Computed values

LDA predicts that layered LCO (remark: the highest of several in any direction) has a LO phonon frequency at Γ of 644 cm^-1.

optB86b-vdW gives rhombohedral bismuth triiodide a heat of formation of -0.45 eV atom⁻¹. When it is measured, the formation enthalpy is -150.6 kJ/mol (298.15 K, quoted from Cubicciotti).

PBEsol gives C14 Cr2Ti a stiffness matrix element C33 of 313 GPa, a stiffness matrix element C44 of 60.3 GPa and a stiffness matrix element C66 of 93.0 GPa.

PBEsol predicts that erbium (Er) (P63/mmc) has an aggregate shear modulus of 30.8 GPa, an isotropic modulus of elasticity E of 75.6 GPa, a Poisson's ratio of a randomly oriented polycrystal of 0.227, a stiffness matrix element C11 of 85.5 GPa, a stiffness matrix element C12 of 24.4 GPa and a stiffness matrix element C13 of 25.5 GPa. Measurements on Er (P63/mmc) find a shear modulus of 30 GPa (298 K), a Young's modulus of 73.2 GPa (hexagonal, 298 K), a Poisson's ratio of 0.237 (hcp), a C11 of 86.3 GPa (hcp, single crystal, 298 K), a C12 of 29.4 GPa (single crystal) and a C13 of 22.7 GPa (hcp, single crystal, 298 K).

r2SCAN+rVV10 predicts that barium chromate(V) (Ba3Cr2O8) (R-3m) has an atomic volume of 15.4 Å³/atom. Experiment gives it a volume of 15.68 Å³/atom (296 K, diffraction).

vdW-DF2 gives beryllium (Be) (P63/mmc) an atomic volume of 7.8 Å³/atom. As measured, Be (P63/mmc) has a volume of 8.11 Å³/atom (diffraction).

BLYP gives orthorhombic lanthanum gallate (Pnma) a heat of formation of -2.69 eV atom⁻¹.

optB88-vdW gives NiPS3 (C2/m) (remark: in its own antiferromagnetic order) a magnetic moment per atom of 0.00 μB per atom.

rVV10 gives α-cadmium sulphate an a-axis length of 6.647 Å, a unit-cell edge length b of 4.734 Å and a lattice constant c of 4.778 Å. Experiment gives it a = 6.558, b = 4.698, c = 4.719 Å (diffraction, on the paper's own axes).

G0W0@r2SCAN, plus r2SCAN's shift by spin-orbit coupling predicts that KY(TeO3)2 (Pnma) (on the r2SCAN structure) has a calculated band gap of 5.29 eV.

r2SCAN+D3 gives szomolnokite (FeSO4·H2O) (C2/c) (remark: D3 may have made this false) a B0 of 55 GPa. Experimentally, FeSO4·H2O (C2/c) has a bulk modulus of 45.2 GPa (high-pressure XRD).

HSE06 gives vacancy-ordered double perovskite rubidium hexabromotellurate (Fm-3m) an a-axis length of 11.000 Å. Measurements on Rb2TeBr6 (Fm-3m) find a = 10.713 Å (X-ray diffraction).

r2SCAN+U predicts that rocksalt uranium monoxide has an atomic volume of 15.6 Å³/atom. When it is measured, the volume is 14.89 Å³/atom (diffraction).

r2SCANh predicts that powellite (calcium molybdate) has a stiffness matrix element C33 of 134 GPa, a stiffness matrix element C44 of 37.9 GPa and a stiffness matrix element C66 of 47.6 GPa. As measured, it has a C33 of 125.86 GPa (single crystal), a C44 of 36.8 GPa (powellite, single crystal, 298 K) and a C66 of 45.1 GPa (single crystal).

RPBE gives alpha-potassium lutetium tungstate (remark: the highest of several in any direction) a LO phonon frequency at Γ of 897 cm^-1.

HSEsol predicts that lead sesquioxide (Pb2O3) (P21/c) has a calculated smallest valence-to-conduction band separation at the same k-point of 2.29 eV.

B3LYP predicts that antifluorite potassium sulphide has a heat of formation of -1.29 eV atom⁻¹. Experiment gives it a formation enthalpy of -380.6 kJ/mol (powder, 298.15 K, National Bureau of Standards selected value from evaluated thermochemical measurements).

HSE06 gives indium arsenide (InAs) (on the r2SCAN+rVV10 structure) (remark: on the structure from r²SCAN+rVV10, of the electrons alone, at long wavelengths) an optical index n of 3.46 and a birefringence of 0.000. Measurements on InAs (F-43m) find a refractive index of 3.51 (at 4500 nm).

PBEsol gives A15 trichromium silicide an aggregate shear modulus of 167 GPa, an isotropic modulus of elasticity E of 414 GPa, a Poisson's ratio of a randomly oriented polycrystal of 0.242, a stiffness matrix element C11 of 519 GPa, a stiffness matrix element C12 of 142 GPa and a stiffness matrix element C13 of 142 GPa. Experimentally, it has a shear modulus of 137 GPa, a Young's modulus of 351 GPa, a Poisson's ratio of 0.286, a C11 of 415.5 GPa (single crystal, ultrasonic wave speeds) and a C12 of 98.7 GPa.

vdW-DF2 predicts that Rb2In2Te6O16 (P-1) has an a-axis length of 5.931 Å, a unit-cell edge length b of 7.784 Å, a lattice constant c of 11.495 Å, an angle between the b and c axes of 80.73 deg, an angle between the a and c axes of 89.28 deg and a unit-cell parameter γ of 68.93 deg.

r2SCAN+D4 gives C15 Cr2Zr (remark: in its own antiferromagnetic order) a magnetic moment per atom of 0.00 μB per atom.

r²SCAN predicts that bcc iron has an isotropic modulus of elasticity E of 178 GPa, a Poisson's ratio of a randomly oriented polycrystal of 0.334, a stiffness matrix element C12 of 156 GPa, a stiffness matrix element C13 of 156 GPa, a stiffness matrix element C44 of 102 GPa and a stiffness matrix element C66 of 102 GPa. In the lab, it shows a Young's modulus of 197 GPa (298 K), a Poisson's ratio of 0.3 (polycrystalline average), a C12 of 135 GPa (single crystal, 293 K) and a C44 of 116 GPa (α, 298 K).

r2SCAN, corrected for spin-orbit coupling gives lanthanum copper oxytelluride (LaCuOTe) (P4/nmm) a calculated band gap of 1.32 eV. Experiment gives it a band gap of 2.3 eV (ZrCuSiAs type).

revPBE+D3 gives Tl2TeI6 (P21/c) (remark: D3 may have made this false) a heat of formation of -0.42 eV atom⁻¹.